Simulation summary

| crystal | space group | case | functional | remark | theoretical band gap E_g [eV] | observed |
|---|---|---|---|---|---|---|
| hexagonal YAu3B2 | No. 191 | - | r²SCAN-L | - | 0.00 | - |
| monoclinic scandium niobate | No. 12 | with the lattice vectors of AlNbO4 | DFT-PBEsol | - | 3.52 | unstrained ScNbO4 (monoclinic wolframite-type, P2/c): band gap 4.8 eV (powder, UV-vis diffuse reflectance) |
| tetragonal Cd4S3Te | No. 115 | - | DFT-HSE06 | - | 1.40 | - |
| Mg3ZnSe2Te2 | Amm2 | - | HISS | - | 2.69 | - |
| monoclinic Cu2CoSiSe2Te2 | No. 5 | - | mBEEF | not the ground state | 0.19 | - |
| cubic ZrRhBi | No. 216 | - | MS0 | - | 1.20 | - |
| monoclinic InAlSe2Te | No. 8 | +0.8% equibiaxial strain in (001) | DFT (LDA) | - | 0.00 | - |
| tetragonal MnCuZn6 | No. 123 | +1% equibiaxial strain in (001) | DFT-r2SCAN | - | 0.00 | - |
| monoclinic Li2Mg2InGaO6 | No. 5 | - | SG4 | - | 2.88 | - |
| orthorhombic Rb4Li2BiSb | No. 38 | - | DFT-HSE06 | - | 1.04 | - |
| PtRhCuAl | P42/mmc | - | HISS | - | 0.00 | - |
| orthorhombic Rb4HCl3 | No. 65 | at a pressure of 8 GPa | DFT-HSE06 | - | 5.21 | - |